compound & symmetry & case & functional & remark & result & lab value \\
\hline
Ca4Ni3Bi8 & P-4m2 & neutral Ca vacancy (11-fold site), 30-atom cell, from the pure elements & r2SCAN+rVV10 & - & formation enthalpy 2.79 eV & - \\
cubic BaCuSi & P2_13, #198 & Sr substituting for Ba, site fraction 1/8 & HSE06 & - & N(E) within ~0.4 eV of EF 0.453 states/eV per atom & - \\
hexagonal ZrAuIn & P6_3/mmc, #194 & (11-20) slab, film 7.2 angstroms in thickness & r²SCAN & - & N(E) within ~0.2 eV of EF 0.900 states/eV per atom & - \\
monoclinic Sb2OSSe & C2/m, #12 & two-dimensional structure, thickness of 2 layers & r2SCAN+D3(BJ) & - & cleaving energy 0.44 J/m² & - \\
monoclinic Bi4Te4SO & P2/m, #10 & - & LDA & doubtful: it includes the strain energy of another functional's geometry & mixing energy relative to Bi2Te2S and Bi2Te2O in the R-3m structure 21.46 meV/atom & - \\
orthorhombic Zr5Ga2Sb & Fmmm, #69 & Ge substituting for Sb, site fraction 1/4 & r²SCAN & - & substitutional energy 0.39 eV & - \\
Co5Cu2 & R-3m & (11-20) surface, 4.9 Å film & r2SCAN+rVV10 & - & N(E) within ~0.2 eV of EF 0.652 states/eV per atom; spin polarization ratio near the Fermi energy -50.87 %; largest single-site spin moment (m_max) 2.102 Bohr magnetons & - \\
monoclinic NbSn2Se5S & Cm, #8 & - & HSE06+D3(BJ) & - & volume 23.5 Å³ per atom & - \\
tetragonal BaMgAu2Zn & I-4m2, #119 & (100) slab, film 4.3 angstroms in thickness & HISS & - & N(E) within ~0.2 eV of EF 0.348 states/eV per atom & - \\
InGa3AlP5 & Cm & - & r²SCAN & - & heat of formation -0.53 eV per atom & - \\
hexagonal La2RhSi3 & P6/mmm, #191 & neutral N interstitial, 24-atom supercell & r²SCAN & - & N(E) within ~0.4 eV of EF 0.388 states/eV per atom & - \\
monoclinic Ba3Ti3PO8 & Cm, #8 & short dopant–dopant distance & r2SCAN+SOC & doubtful: it includes the strain energy of another functional's geometry & pair interaction energy E_int (negative values indicate attraction) -4.133 eV & - \\
elpasolite Cs2NaUCl6 & - & Br substituting for Cl, site fraction 1/18 & HSE06 & - & calculated largest gap near EF 2.935 eV; net μ_spin per cell 9 Bohr magnetons; largest single-site spin moment (m_max) 2.703 Bohr magnetons & - \\
GaS & R-3m & Te substituting for S, 1 in 26 & MS-PBEl & - & calculated largest gap near EF 1.994 eV; calculated energy gap between occupied and unoccupied states 1.994 eV & GaS (3-layer polytype, R-3m): band gap 2.55 eV (film, room-temperature photoluminescence) \\
cubic barium stannate & Pm-3m, #221 & Se substituting for Sn, site fraction 1/8 & GAM & doubtful: it includes the strain energy of another functional's geometry & substitutional energy 3.63 eV & - \\
monoclinic Zr3FeCu & C2/m, #12 & (100) slab, film 7.8 angstroms in thickness & r2SCAN+rVV10 & - & calculated electronic band gap 0.00 eV & - \\
tetragonal MgCoB & P4/nmm, #129 & - & GGA-PBEsol & - & B0 108 GPa & - \\
orthorhombic MgHg4Se5 & F222, #22 & As substituting for Se (site 1 of 3), site fraction 1/15 & AM05 & - & calculated energy gap between occupied and unoccupied states 0.000 eV & - \\
chalcopyrite silver gallium sulfide & - & Pd substituting for Ag, 12.5% Pd-doped & HSE06 & - & calculated largest gap near EF 1.729 eV; calculated energy gap between occupied and unoccupied states 1.729 eV; net μ_spin per cell 1 Bohr magnetons; largest single-site spin moment (m_max) 0.668 Bohr magnetons & undoped AgGaS2 (chalcopyrite, I-42d): band gap 2.7 eV (298 K) \\
monoclinic FrGaS2 & C2/c, #15 & - & HSE06 & - & calculated direct band gap 4.022 eV & - \\
Ti3NbAl2N2 & P3m1 & Mn substituting for Ti (site 1 of 3), 1 in 12 & N12 & doubtful & net μ_spin per cell 2.129 Bohr magnetons & - \\
Rb2Cd2SSe2 & C2/m & (110) surface, 4.1 Å film & GGA-PBEsol & - & ionization energy 4.37 eV & - \\
cubic HfFeIrGa & F-43m, #216 & (110) slab, film 4.3 angstroms in thickness & r²SCAN & - & E_surf 1.78 J/m² & - \\
tetragonal RhPtNi2Ge2 & P4mm, #99 & - & LDA & doubtful: it includes the strain energy of another functional's geometry & heat of formation -0.45 eV per atom & - \\
LiPtSn & F-43m & - & GGA-PBEsol & - & N(E) within ~0.4 eV of EF 0.457 states/eV per atom & - \\
AlB2-type niobium diboride & P6/mmm, #191 & Ga substituting for Nb, 12.5% Ga-doped & SG4 & - & N(E) within ~0.4 eV of EF 0.365 states/eV per atom & - \\
A15 trimolybdenum silicide & - & Au substituting for Mo, site fraction 1/24 & HSE12s & - & N(E) within ~0.4 eV of EF 0.429 states/eV per atom & - \\
cubic silver arsenate & P-43n, #218 & Ta substituting for As, 25% Ta-doped & GGA-PBEsol & - & N(E) within ~0.4 eV of EF 0.308 states/eV per atom & - \\
14H polytype of lead iodide & - & two-dimensional structure, 1-layer & HSE06 & - & E_vac − E_CBM 3.60 eV & - \\
SrRuRhP2 & I-4m2 & (100) surface, 7.9 Å film & HSE06 & doubtful: it includes the strain energy of another functional's geometry & E_surf 1.42 J/m² & - \\
orthorhombic Cd4HgS4Te & Imm2, #44 & (100) slab, film 8.5 angstroms in thickness & r2SCAN+D3(BJ)+SOC & doubtful: it includes the strain energy of another functional's geometry & E_surf 0.46 J/m² & - \\
tetragonal LuFe2Si2 & I4/mmm, #139 & - & GGA-PBEsol & - & lattice parameter along the a axis 3.866 angstrom; c-axis length 9.369 angstrom; density 8.129 g/cm³; avg. NN distance rNN 2.385 angstrom; minimum atomic pair distance r_min 2.232 angstrom & a = 3.875, c = 9.869 Å (powder X-ray diffraction) \\